PET-MAD-S 1.6 (machine-learned potential) predicts that Sc3In2Al (space group P4/mmm) has a mean atomic volume of 21.3 Å³ per atom.
rVV10 gives orthorhombic copper germanate (-0.5% (001) biaxial strain) (remark: not the ground state) a mean atomic volume of 12.3 Å³ per atom. Measurements on unstrained CuGeO3 (Pmma) find a volume of 11.98 Å³/atom (diffraction).
DFT-r2SCAN predicts that rhombohedral In<sub>3</sub>Tl<sub>3</sub>AlAs<sub>7</sub> (space group R3m, #160) has a mean atomic volume of 28.5 Å³ per atom.
TM gives monoclinic IrAgTe<sub>4</sub> (space group P2/m, #10) (at p = 1 GPa) a mean atomic volume of 25.2 Å³ per atom.
DFT-r2SCAN gives orthorhombic HfTa<sub>2</sub>C<sub>3</sub> (space group Immm, #71) a mean atomic volume of 11.5 Å³ per atom.
PET-OMAD-S (machine-learned potential) predicts that tetragonal In<sub>2</sub>Al<sub>2</sub>NSb<sub>3</sub> (space group P-4m2, #115) has a mean atomic volume of 26.1 Å³ per atom.
DFT-PBEsol predicts that tetragonal TlInCd<sub>2</sub>F<sub>4</sub>Cl<sub>2</sub> (space group I4mm, #107) (at p = 4 GPa) has a mean atomic volume of 19.2 Å³ per atom.
PET-OMAD-S+D3(BJ) (machine-learned potential) predicts that tetragonal Cs<sub>2</sub>SrF<sub>4</sub> (space group I4/mmm, #139) (-0.5% (001) biaxial strain) has a mean atomic volume of 22.5 Å³ per atom.